tetragonal Ba2YCu3O6: calculated and measured properties

### Density
| source | value | notes |
|---|---|---|
| r2SCAN+rVV10 | 6.22 g/cm³ | calculated |
| r2SCAN | 6.13 g/cm³ | calculated |
| PBE | 5.924 g/cm³ | calculated |
| r2SCAN+U | 6.12 g/cm³ | calculated |
| experiment | 6.19 g/cm³ | tetragonal oxygen-defect perovskite, single crystal, X-ray density from cell, single-crystal X-ray diffraction |

### Band gap
| source | value | notes |
|---|---|---|
| r2SCAN | 0.11 eV | calculated |
| PBEsol | 0.00 eV | calculated |
| HSE06 | 2.34 eV | calculated |
| SCAN | 0.00 eV | calculated |
| PBE | 0.00 eV | calculated |
| r2SCAN+rVV10 | 0.20 eV | calculated |
| mBEEF | 0.00 eV | calculated |
| r2SCAN+U | 0.88 eV | calculated |
| PW91 | 0.00 eV | calculated |
| experiment | 1.5 eV | optical gap, single crystal, 300 K, approximate absorption edge, reflectance-derived optical conductivity |

### Lattice constant c
| source | value | notes |
|---|---|---|
| PBE | 12.15 Å | calculated |
| r2SCAN | 11.92 Å | calculated |
| experiment | 11.84 Å | tetragonal (123), X-ray diffraction |

### Volume
| source | value | notes |
|---|---|---|
| r2SCAN | 14.68 Å³/atom | calculated |
| r2SCAN+rVV10 | 14.46 Å³/atom | calculated |
| PBE | 15.19 Å³/atom | calculated |
| MACE-MPA-0 (machine-learned potential) | 15.42 Å³/atom | calculated |
| r2SCAN+U | 14.69 Å³/atom | calculated |
| PBEsol | 14.39 Å³/atom | calculated |
| experiment | 14.75 Å³/atom | diffraction |

### Static dielectric constant
| source | value | notes |
|---|---|---|
| r2SCAN+U, with HSE06's ε∞ | 15.3 | calculated |
| PBEsol+U | 17.7 | calculated |
| experiment | 20 | approximate value |